Simulation summary

Calculations on YGaAs2 (Pmc21) with DFT-r2SCAN yield an average volume per atom of 26 Å^3/atom.

Calculations on Os2O3Br4 (Pmmm) with r²SCAN+rVV10 yield an average volume per atom of 21 Å^3/atom.

With DFT-r2SCAN, we obtain for Sc12Ti5N18 (P-1) an average volume per atom of 11 Å^3/atom.

With r²SCAN+U, we obtain for Cu2ZnTi2Ta2O12 (Pnn2) an average volume per atom of 11 Å^3/atom.

Calculations on Ge(TeO3)2 (P-3) with HSE06+D3 yield an average volume per atom of 15 Å^3/atom. In the lab, Ge(TeO3)2 (P21/c) shows a volume of 14.81 Å³/atom (293 K, diffraction).

With DFT-r2SCAN, we obtain for CaLu3CO3 (Pmmm) an average volume per atom of 14 Å^3/atom.

Calculations on Ti3VRu (R3m) with DFT-r2SCAN yield an average volume per atom of 15 Å^3/atom.

Calculations on BaPtAl (P63/mmc) with vdW-DF3-opt2 yield an average volume per atom of 27 Å^3/atom.

With DFT-r2SCAN, we obtain for half-Heusler MgCuSb (F-43m) an average volume per atom of 20 Å^3/atom. Experimentally, MgCuSb (F-43m) has a volume of 19.55 Å³/atom (diffraction).

With DFT-HSE06, we obtain for Ti3SnO8 (Immm) an average volume per atom of 11 Å^3/atom.

Calculations on SrPb4SeS4 (I4/m) with r²SCAN+rVV10 yield an average volume per atom of 27 Å^3/atom.

With r²SCAN+rVV10, we obtain for InSb2Se2S2Cl (C2/m) an average volume per atom of 25 Å^3/atom.

With DFT-HSE06, we obtain for Mg2Nb2O7 (C2/m) an average volume per atom of 12 Å^3/atom.

Calculations on Na3Au2InO4 (I222) with DFT-r2SCAN yield an average volume per atom of 17 Å^3/atom.

Calculations on GeSiB23As23 (Cm) with r²SCAN+rVV10 yield an average volume per atom of 14 Å^3/atom.

With optB88-vdW, we obtain for BiAlTe (Pnma) an average volume per atom of 33 Å^3/atom.

Calculations on Na6Lu8O12(O2)3 (P2_1/c) with DFT-r2SCAN yield an average volume per atom of 13 Å^3/atom.

With r²SCAN+U, we obtain for CsCuO (I4_1/acd) an average volume per atom of 24 Å^3/atom. In the lab, CsCuO (Ama2) shows a volume of 25.60 Å³/atom (diffraction).

Calculations on antifluorite Be2B with DFT-r2SCAN yield an average volume per atom of 8 Å^3/atom. In experiments on it, the volume is 8.49 Å³/atom (diffraction).

With r²SCAN+U+rVV10, we obtain for MgNiO3 (R-3) an average volume per atom of 9 Å^3/atom.

With DFT-r2SCAN, we obtain for Si2As2O7 (P3) an average volume per atom of 16 Å^3/atom.

Calculations on Rh4Pd4Ge (I4/mmm) with DFT-r2SCAN yield an average volume per atom of 14 Å^3/atom.

With DFT-r2SCAN, we obtain for GdYH2O2 (P-4m2) an average volume per atom of 13 Å^3/atom.

With rev-vdW-DF2, we obtain for AlS2 (R3m) an average volume per atom of 18 Å^3/atom.